Calculated properties

GaNbO4 (gallium orthoniobate) (#12)
functional: GGA-PBEsol
calculated E_g: 3.58 eV

Na2CdBr3Cl (#38)
functional: HSE
calculated E_g: 4.31 eV

Ru2Co2NiAl5, (11-20) film, about 8 Å thick (on the ordered crystal's own axes), with Si for the outermost Al
functional: HISS
calculated E_g: 0.00 eV

ZrIrAs (Imm2)
functional: r²SCAN
calculated E_g: 0.00 eV

HfTi2N (#65)
functional: GGA-PBEsol
calculated E_g: 0.00 eV

Rb2ZrCl2I4 (C2/m), (001) surface, 19.2 Å film
functional: sX-LDA
calculated E_g: 2.53 eV

TaNb3C2 (Pmn21), (100) surface, 6.1 Å film
functional: HSE
calculated E_g: 0.00 eV

Hf6GaP2 (P-62m), (10-10) surface, 18.5 Å film
functional: GGA-PBEsol
calculated E_g: 0.00 eV

(001) Ca2ZnO3 surface (#71), 14.5 Å film
functional: LDA+U
calculated E_g: 1.74 eV

UWC2 (Pnma), (100) surface, 11.2 Å film
functional: MS-B86bl
calculated E_g: 0.00 eV

TiRh, (001)-cut slab, about 8 Å thick, with Au for the outermost Rh
functional: r²SCAN
calculated E_g: 0.00 eV

CsYMnBr6 (P312)
functional: HISS
calculated E_g: 5.39 eV

ordered CuTe0.25Se0.25S0.5 (#1)
functional: HSE12s
calculated E_g: 0.00 eV

(101) Ti2RuNi2Al5 surface (#123), 5.7 Å film
functional: HSE
calculated E_g: 0.00 eV

(100) Ge2Si5 surface (#12), 15.7 Å film, hydrogen-capped
functional: HISS
calculated E_g: 1.72 eV

(010) Ba2CaMoO6 surface (#12), 8.8 Å film
functional: HSE12s+SOC
calculated E_g: 3.39 eV

FePt2Ni8, (100)-cut slab, about 12 Å thick (on the ordered crystal's own axes), with Mn for the outermost Pt
functional: HSE
calculated E_g: 0.00 eV

NbPdZn2, (110)-cut slab, about 8 Å thick (on the ordered crystal's own axes)
functional: BLYP
calculated E_g: 0.00 eV

(001) ScZr4N4 surface (#87), 9.1 Å film
functional: r2SCAN+SOC
calculated E_g: 0.00 eV

(010) BeZnSe2 surface (#31), 7.6 Å film
functional: r2SCAN+rVV10
calculated E_g: 3.07 eV

PdGeS3 (#36), nanosheet, 3 layers
functional: HSE12
remark: doubtful: the cell may not be fully relaxed
calculated E_g: 2.08 eV

MgNiO3 (R-3), (0001) surface, 9.0 Å film
functional: r²SCAN
calculated E_g: 1.74 eV

hexagonal lanthanum(III) chloride
functional: HSE
calculated E_g: 5.81 eV
observed: optical gap = 6.53 eV (10 K, luminescence excitation spectrum)

(11-20) Na4CdAs2 surface (#166), 5.1 Å film
functional: HSE
calculated E_g: 1.16 eV

K2Na2PdPtAs4 (C2/m)
functional: GW (G₀W₀@r2SCAN)
calculated E_g: 0.71 eV

(110) CaGaI3 surface (#12), 19.4 Å film
functional: HSE
calculated E_g: 3.78 eV

ordered TlBr0.8I0.2 (#12)
functional: HSE
calculated E_g: 2.95 eV

CdBeZnHgTe4 (#82)
functional: HSE
calculated E_g: 1.75 eV

BaAsF (Cmcm), (001) surface, 8.7 Å film
functional: r²SCAN
calculated E_g: 0.00 eV

Ti3Ir2CoGa2Al (#38)
functional: GGA-PBEsol
calculated E_g: 0.00 eV

(110) Ti2Mo2Rh surface (#139), 6.6 Å film
functional: HSE
calculated E_g: 0.00 eV

NbGe (P213), (001) surface, 15.3 Å film
functional: GGA-PBEsol
calculated E_g: 0.00 eV